CsNiO2 [P-1], pH: 14 | a Pourbaix diagram (r2SCAN+U, with tabulated energies of ions and oxides) | thermodynamic driving force for aqueous decomposition at pH 14 and a potential of 1.23 V 0.40 eV atom⁻¹ | fraction of atoms, not counting oxygen and hydrogen, that pass into solution or the gas phase at pH 14 and a potential of 1.23 V 100 % | Pilling–Bedworth ratio for the O-containing solids formed at pH 14 and 1.23 V 0.0
Ba3Co2FeO8 [P21/m], pH: 14 | a Pourbaix diagram (r2SCAN+U, with tabulated energies of ions and oxides) | thermodynamic driving force for aqueous decomposition at pH 14 and a potential of 1.23 V 0.20 eV atom⁻¹ | fraction of atoms, not counting oxygen and hydrogen, that pass into solution or the gas phase at pH 14 and a potential of 1.23 V 50 % | Pilling–Bedworth ratio for the O-containing solids formed at pH 14 and 1.23 V 0.4